TaMn4Al3 (P4/mmm) was studied in PBEsol+DMFT, where its highest long-lived on-site d-electron moment in the paramagnetic (PM) phase equals 2.757 μB and its maximum short-time (τ = 0) d-shell moment equals 3.087 μB.
Within r²SCAN, a neutral Cu vacancy in Y3Cu2Ga9 (C2/m) (28-atom cell) is found to have an electronic DOS in a window of about ±0.4 eV centered on the Fermi energy of 0.334 states/eV per atom.
beta-CuCNS (P6_3mc) was studied in HSE06, where its computed largest gap near EF equals 3.192 eV and its computed occupied-unoccupied gap equals 3.192 eV. As measured, CuCNS (P63mc) has a band gap of 3.6 eV.
Within HSE06, BaIrSbO6 (P312) is found to have a conduction-band effective mass of 2.13 mₑ.
the ScNi5Al4(1 1 0) surface (P4/mmm) (8.2 Å film) was studied in SG4, where its electron work function equals 4.3 eV.
A neutral N vacancy (site 2 of 2) in YSc2Ga3N6 (C2/m) (36-atom cell, from the pure elements) was studied in PET-OMat-S+D3(BJ) (machine-learned potential), where its formation energy E_f equals 3.2 eV.
Within GGA-PBEsol, the Cd3HgTe4(11-20) surface (P3m1) (6.9 Å film) is found to have an ionization energy of 5.4 eV.
A neutral La vacancy in Li2LaBiSe4 (P2/m) (32-atom cell, from the pure elements) was studied in r²SCAN (remark: doubtful: it includes the strain energy of another functional's geometry), where its formation energy E_f equals 8.5 eV.
Within HSE06, the Si_Al defect (site 1 of 2) in HfZrPd2Cu2Al2 (P-4m2) (1 in 8) (remark: doubtful: it includes the strain energy of another functional's geometry) is found to have a substitution energy of 0.4 eV.
the BaPt4Si4(1 0 0) surface (I4/m) (12.7 Å film) was studied in r²SCAN, where its γ_surf equals 1.3 J m⁻².
Sr2CdPAs (Cmc2_1) was studied in HSE06, where its a equals 4.388 Å, its cell parameter along the b axis equals 16.63 Å, its lattice constant c equals 7.693 Å, its mass density equals 4.655 g cm⁻³, its mean NN distance equals 2.825 Å and its shortest interatomic distance equals 2.628 Å.
the Ti3C2O(0 1 0) surface (C2/m) (13.6 Å film) was studied in LDA, where its electronic DOS in a window of about ±0.2 eV centered on the Fermi energy equals 0.423 states/eV per atom.
S substituting for N (next to 6 Mo) in TiMo3N4 (P63/mmc) (1 in 16) was studied in HSE06, where its electronic DOS in a window of about ±0.4 eV centered on the Fermi energy equals 0.422 states/eV per atom.
Within r2SCAN+rVV10, the (100) surface of CaCo2Si2N (I4/mmm) (7.4 Å film) is found to have a γ_surf of 2.2 J m⁻².
The (0 1 0) surface plane of PbTiO3 (lead(II) titanate) (C2/m) (3.8 Å film) was studied in HSE06, where its γ_surf equals 0.3 J m⁻².
Y2MnSe2S2 (Imma) was studied in GGA-PBEsol, where its mass density equals 4.345 g cm⁻³, its mean NN distance equals 2.526 Å, its a equals 7.878 Å, its cell parameter along the b axis equals 7.934 Å, its lattice constant c equals 11.13 Å and its average nearest-neighbor distance around S (CN = 4) equals 2.641 Å.
Within GGA-PBEsol, the Cu_Mg defect in MgGa2Se2Te2 (P1) (1 in 5) is found to have a substitution energy of 2.2 eV.
the RbICl(1 0 0) surface (P-1) (4.6 Å film) was studied in HSE06, where its ionization energy equals 6.2 eV.
CdVO3 (P-1) was studied in r2SCAN+D3(BJ) (remark: doubtful), where its Debye temperature from elastic constants equals 227.4 K.
The W_Zr defect in MgZr2As2 (P4/mbm) (1 in 12) was studied in GGA-PBEsol, where its electronic DOS in a window of about ±0.4 eV centered on the Fermi energy equals 0.573 states/eV per atom.
The (110) surface of AgTeSe4 (P2/c) (11.9 Å film) was studied in WC, where its electron work function equals 4.9 eV.
The Sb_Se defect in GaPSe4 (P-42c) (1 in 32) was studied in rVV10, where its computed largest gap near EF equals 0.646 eV and its computed occupied-unoccupied gap equals 0.159 eV.
The Re_Ge defect in thortveitite-type indium digermanate (C2/m) (1 in 8) was studied in LAK (remark: doubtful: the moment doesn't fit the electron count, so bands are partly filled on this k-mesh), where its total spin magnetic moment of the cell equals 2.202 μB and its max. atomic spin moment ms equals 1.678 μB.
AuTe2Br (P1) was studied in rVV10, where its a equals 4.087 Å, its cell parameter along the b axis equals 4.864 Å, its lattice constant c equals 6.894 Å, its mass density equals 7.076 g cm⁻³, its mean NN distance equals 2.814 Å and its mean shortest distance from Br to any other atom equals 3.023 Å.
The Pb_Al defect in Al (aluminium) (I4/mmm) (1 in 36) was studied in r²SCAN, where its a equals 2.832 Å, its lattice constant c equals 4.073 Å, its average nearest-neighbor distance at the 12-coordinate dopant site equals 2.965 Å and its lattice volume change on a per-atom basis equals 2.985 %.
Within PET-OMAD-S+D3(BJ) (machine-learned potential), the (010) surface of MgCdSSe (Pmc21) (7.2 Å film) is found to have a γ_surf of 0.5 J m⁻².
Within GGA-PBEsol, the Ni_Ge defect (site 1 of 2) in Ge (germanium) (P4_32_12) (1 in 48) (remark: doubtful) is found to have a substitution energy of 1.2 eV.
Within HSE06+D3(BJ), Te substituting for Se (site 4 of 5) in Mo3VS3Se5 (P3m1) (1 in 15) (remark: doubtful: it includes the strain energy of another functional's geometry) is found to have a substitution energy of 0.8 eV.
The Bi_Sb defect in AuSb (Pnma) (1 in 16) was studied in GGA-PBEsol, where its a equals 8.216 Å, its cell parameter along the b axis equals 3.822 Å, its lattice constant c equals 5.593 Å, its average nearest-neighbor distance at the 6-coordinate dopant site equals 2.945 Å and its lattice volume change on a per-atom basis equals 0.525 %.
the V9W(0 1 0) surface (P2_1/m) (4.2 Å film) was studied in r²SCAN, where its γ_surf equals 2.8 J m⁻².
Within r²SCAN, the Rh_In defect (site 1 of 2) in bixbyite diindium trioxide (1 in 16) is found to have a substitution energy of 2.4 eV.
The (101) surface of Hf4Ru5Sn (P4/mmm) (9.5 Å film) was studied in r²SCAN, where its mean NN distance equals 2.640 Å, its film thickness t from the outermost nuclear positions equals 8.584 Å and its shortest interatomic distance equals 2.533 Å.